{"formula": "GeSi4Sn", "sg": "#44", "xc": "LDA", "theoretical smallest direct gap [eV]": 0.331}
{"formula": "germanium carbide", "sg": "#194", "xc": "HSE06@PBE", "theoretical smallest direct gap [eV]": 1.102}
{"formula": "Cl6Mg2Zn", "sg": "#12", "case": "2D slab, 1 layer thick", "xc": "HSE06@PBE", "theoretical smallest direct gap [eV]": 6.384}
{"formula": "(11-20)-oriented Al2GaN3 surface", "sg": "#156", "case": "film 7.8 angstroms in thickness", "xc": "HSE06@PBE", "theoretical smallest direct gap [eV]": 3.343, "experiment": "Al2GaN3 (alloy, P63mc): band gap 4.87 eV (film, optical transmittance and reflectance)"}
{"formula": "Sc4InN5", "sg": "Immm", "xc": "HSE06", "theoretical smallest direct gap [eV]": 1.907}
{"formula": "(110)-oriented beryllium telluride surface", "sg": "#216", "case": "film 6.0 angstroms in thickness", "xc": "HSE06", "theoretical smallest direct gap [eV]": 2.610, "experiment": "bulk BeTe (F-43m): smallest direct gap 4.2 eV"}
{"formula": "(100)-oriented zirconium titanate surface", "sg": "#119", "case": "film 7.8 angstroms in thickness", "xc": "HSEsol", "theoretical smallest direct gap [eV]": 4.772, "experiment": "bulk ZrTiO4 (alloy, Pbcn): band gap 3.65 eV (diffuse reflectance at room temperature)"}
{"formula": "LiAsSe2", "sg": "C2/m", "case": "(110) surface, 5.4 Å film", "xc": "HSE06@PBE", "theoretical smallest direct gap [eV]": 0.551, "experiment": "bulk LiAsSe2 (Cc): optical gap 1.06 eV (at an unstated temperature)"}
{"formula": "(110)-oriented zinc blende mercury telluride surface", "case": "film 9.2 angstroms in thickness", "xc": "HSE06", "theoretical smallest direct gap [eV]": 1.247, "experiment": "bulk HgTe (F-43m): band gap 0 eV (a semimetal, at an unstated temperature)"}
{"formula": "CdI4Mg", "sg": "#12", "case": "2D slab, 1 layer thick", "xc": "r2SCAN+D4", "theoretical smallest direct gap [eV]": 3.019}
{"formula": "Sb2Se2Te", "sg": "#166", "case": "2D slab, 1 layer thick", "xc": "r2SCAN+rVV10", "theoretical smallest direct gap [eV]": 1.129}
{"formula": "BiSb3Te6", "sg": "Cm", "case": "sheet, 2 layers", "xc": "PBE+D4", "theoretical smallest direct gap [eV]": 0.460, "experiment": "bulk BiSb3Te6 (alloy, R-3m): band gap 0.17 eV (FTIR absorption edge)"}